Simulation summary

Within r2SCAN, A15 niobium-tin [#223] (+2% uniaxial strain parallel to [111]) is found to have a lowest optical phonon at the zone centre (negative if imaginary) of 88.74 cm⁻¹. RhMnSrP2 [#119] was studied in HSE06, where its volume equals 17.4 Å³/atom. NbLaCaBaO6 [#8] was studied in PBEsol, where its highest zone-centre vibration of the computed cell equals 743.1 cm⁻¹. Within WC, Zn2CuTa3 [#123] is found to have a density of states within about 0.2 eV of the Fermi level of 0.559 states/eV per atom. Ge3Si7 [#44] was studied in HSE06, where its formation energy equals 0.01 eV/atom. Within PET-OMat-S (machine-learned potential), CrNiSe2 [P-31m] (remark: not the ground state) is found to have a formation energy of -0.30 eV/atom. Within PET-OMAD-S (machine-learned potential), Al2PSb [#166] is found to have a shear modulus (Hill average) of 34.75 GPa, a Young's modulus (Hill average) of 91.01 GPa, a Poisson's ratio (Hill average) of 0.309, a longitudinal speed of sound in a polycrystal of 5.302 km/s, a transverse speed of sound in a polycrystal of 2.785 km/s and an elastic Debye temperature of 346.6 K. Ni4RuTa [#216] was studied in HISS (remark: doubtful: the run may have ended in a false, metastable or unconverged electronic or spin state), where its density of states within about 0.2 eV of the Fermi level equals 0.564 states/eV per atom, its spin polarisation near the Fermi level equals -29.80 % and its largest spin moment on one atom equals 1.885 μB. Within PBEsol+D3(BJ), Ca2C3 [#58] is found to have a formation energy of -0.14 eV/atom. Within MS-PBEl, Pt4P3N5 [R3] is found to have a volume of 11.6 Å³/atom. In4PBiSb2 [#160] was studied in r2SCAN, where its volume equals 33.5 Å³/atom. Within PBEsol, CdAg2SiS4 [#31] (shear strain of +1.2% between the [010] and [100] directions) (remark: without LO-TO splitting) is found to have a highest zone-center phonon frequency of 513 cm-1. Cu2AuY3 [#123] was studied in PBEsol, where its bulk modulus equals 83 GPa. Within HSE06, Ag2RbK3Sb2 [#6] (remark: doubtful: it includes the strain energy of another functional's geometry) is found to have an energy of mixing from Rb2AgSb and K2AgSb in the Cmcm structure of 2.712 meV/atom. Au3Pd3Nb2Mg4 [#139] was studied in PET-OMat-S (machine-learned potential), where its shear modulus (Hill average) equals 44.79 GPa, its Young's modulus (Hill average) equals 118.2 GPa, its highest zone-centre vibration of the computed cell equals 312.8 cm⁻¹, its Poisson's ratio (Hill average) equals 0.320, its longitudinal speed of sound in a polycrystal equals 4.158 km/s and its transverse speed of sound in a polycrystal equals 2.142 km/s. Within HSE06, L10 CuPd is found to have a volume of 13.5 Å³/atom. As measured, CuPd (Pm-3m) has a volume of 13.34 Å³/atom (diffraction). rock-salt SrO [Fm-3m] (-0.5% uniaxial strain along [110]) was studied in HSE06, where its calculated smallest direct gap equals 4.877 eV. When unstrained SrO (NaCl type, Fm-3m) is measured, the smallest direct gap is 5.79 eV (single crystal, 2 K, direct gap at X point). Within r²SCAN+D3(BJ), SiSSe [C2/m] (-1.5% biaxial strain in the (001) plane) (remark: without LO-TO splitting) is found to have a highest zone-center phonon frequency of 584 cm-1. Within vdW-DF2, MgAg2SnS4 [I-42m] is found to have a volume of 26.8 Å³/atom. Within SevenNet-0 (machine-learned potential), InSn3C3N [Pm] is found to have a lowest optical phonon at the zone centre (negative if imaginary) of 85.06 cm⁻¹. Within PBEsol, GaIn3 [#139] (remark: doubtful) is found to have a mean Fermi velocity of 13.63 10⁵ m/s. LaScAl2 [P4/mmm] was studied in PBEsol, where its resistivity times mean free path, ρλ (mean over directions) equals 18.74 10⁻¹⁶ Ω m², its resistivity times mean free path, ρλ (in the basal plane) equals 17.33 10⁻¹⁶ Ω m², its resistivity times mean free path, ρλ (along c) equals 22.37 10⁻¹⁶ Ω m² and its Poisson's ratio (Hill average) equals 0.259. Within HSE06, In2Ba [#194] is found to have a volume of 33.0 Å³/atom. Within r2SCAN, CdAg2GeSeTe3 [#8] (+2% uniaxial strain parallel to [100]) (remark: without LO-TO splitting) is found to have a highest zone-center phonon frequency of 236 cm-1. Pb2ZnS3 [Cmcm] (on the lattice of Pb2CdS3) was studied in HSE06, where its mean distance to the nearest neighbour equals 2.560 Å and its mean distance from the Zn site to its 6 nearest neighbours equals 2.752 Å. K5PS [#123] was studied in rSCAN, where its formation energy equals -0.69 eV/atom. Within r2SCAN, ZrSnCl6 [#148] (keeping the SnZrBr6 lattice) is found to have a lowest optical phonon at the zone centre (negative if imaginary) of -59.48 cm⁻¹. Cu3KSSe [#156] was studied in PBEsol, where its lowest optical phonon at the zone centre (negative if imaginary) equals 64.73 cm⁻¹, its mean electronic relative permittivity equals 6.308 and its long-wavelength refractive index (mean over directions) equals 2.512. In4AuNi [#123] was studied in PET-OMAD-S (machine-learned potential), where its shear modulus (Hill average) equals 29.78 GPa, its Young's modulus (Hill average) equals 79.22 GPa, its highest zone-centre vibration of the computed cell equals 188.5 cm⁻¹, its Poisson's ratio (Hill average) equals 0.330, its longitudinal speed of sound in a polycrystal equals 3.541 km/s and its transverse speed of sound in a polycrystal equals 1.783 km/s. Within HSEsol, zinc silicate [#121] (P = 6 GPa) is found to have a calculated band gap of 4.65 eV. In the lab, Zn2SiO4 (willemite, R-3) at ambient pressure shows a band gap of 5.4 eV. Within MACE-MPA-0 (machine-learned potential), MoPtNi2 [I-4m2] is found to have a bulk modulus of 272 GPa. Within HSE06, ZnHgCd2Te4 [#156] (shear strain of +2.25% between the [0001] and [11-20] directions) is found to have a mean distance to the nearest neighbour of 2.772 Å, a shortest distance from Cd to its first shell of neighbours of 2.816 Å and a longest distance from Cd to its first shell of neighbours of 2.845 Å.